{"compound": "PdB", "space_group": "Cmcm", "method": "r2SCAN", "average volume per atom [Å³ per atom]": 10.4}
{"compound": "CdMg₃Te₄", "space_group": "P4̄3m, No. 215", "method": "r2SCAN+rVV10", "average volume per atom [Å³ per atom]": 33.7}
{"compound": "La₃MnSi₅", "space_group": "P6̄2m, No. 189", "method": "r2SCAN", "average volume per atom [Å³ per atom]": 21.9}
{"compound": "Ga₂₀O₄₀PdSn₄", "space_group": "C2/m, No. 12", "method": "r2SCANh", "average volume per atom [Å³ per atom]": 11.4}
{"compound": "MnO₄Pb₂", "space_group": "P4₂/mbc, No. 135", "method": "r2SCAN+U", "average volume per atom [Å³ per atom]": 15.5, "experimental value": "MnO4Pb2 (P-421c): volume = 14.98 Å³/atom (diffraction)"}
{"compound": "CrO₄₈W₁₂Y₁₁", "space_group": "P2/m, No. 10", "method": "r2SCAN+U", "average volume per atom [Å³ per atom]": 12.8}
{"compound": "F₅O₄RbW₂", "space_group": "C2/m, No. 12", "method": "HSE06+D3", "average volume per atom [Å³ per atom]": 15.4}
{"compound": "antiperovskite Mn₃NSn", "method": "r2SCAN", "average volume per atom [Å³ per atom]": 13.7}
{"compound": "Zn2InGaAs2Te2", "space_group": "Pm", "method": "r2SCAN+rVV10", "average volume per atom [Å³ per atom]": 26.6}
{"compound": "AcGe₃Tc", "space_group": "Pm3̄n, No. 223", "method": "r2SCAN", "average volume per atom [Å³ per atom]": 20.7}
{"compound": "Ta3C2N", "space_group": "Immm", "method": "r2SCAN", "average volume per atom [Å³ per atom]": 11.0}
{"compound": "hafnium(IV) telluride (HfTe₂)", "space_group": "P3̄c1, No. 165", "method": "optB86b-vdW", "average volume per atom [Å³ per atom]": 31.7}
{"compound": "Ta₂W₇", "space_group": "P1̄, No. 2", "method": "r2SCAN", "average volume per atom [Å³ per atom]": 16.3}
{"compound": "Bi₂N₇P₃", "space_group": "P4̄2₁m, No. 113", "method": "r2SCAN", "average volume per atom [Å³ per atom]": 12.2}
{"compound": "Cd₂Se₂TeZn", "space_group": "P3m1, No. 156", "method": "r2SCAN+rVV10", "average volume per atom [Å³ per atom]": 28.3}
{"compound": "Al₂Cu₇O₁₀", "space_group": "P1̄, No. 2", "method": "r2SCAN+U+rVV10", "average volume per atom [Å³ per atom]": 10.0}